cubic Laves phase V2Hf | RPBE | formation energy: 0.04 eV per atom
thallium telluride Tl2Te3 (No. 9) | DFT-PBEsol | formation energy: -0.12 eV per atom; vs measured: Tl2Te3 (C2/c): formation enthalpy -90.2 kJ/mol (at 298 K, by electromotive force measurements)
Tl3AsS4 (No. 62) | revPBE+D3 (remark: D3 may have made this false) | formation energy: -0.37 eV per atom
intermetallic NbCo3 (No. 186) | HSEsol | formation energy: 0.01 eV per atom; vs measured: NbCo3 (phase not stated): formation enthalpy -0.153 eV/atom (298 K)
ThSi2-type BaGe2 | revPBE | formation energy: -0.50 eV per atom
Nb3Se5Cl7 (No. 11) | rev-vdW-DF2 | formation energy: -1.11 eV per atom
cesium silver titanium sulfide Cs2Ag2TiS4 (No. 132) | optB86b-vdW | formation energy: -1.09 eV per atom
intermetallic YNiAl (No. 189) | rev-vdW-DF2 | formation energy: -0.64 eV per atom
K2NiF4-type ZrBa2S4 | r2SCAN-L | formation energy: -2.16 eV per atom
antifluorite K2Te | MS2 | formation energy: -1.08 eV per atom
skutterudite CoAs3 | DFT (LDA) | formation energy: -0.38 eV per atom
CaAlSiN3 (Cc) | DFT-HSE06 | formation energy: -1.40 eV per atom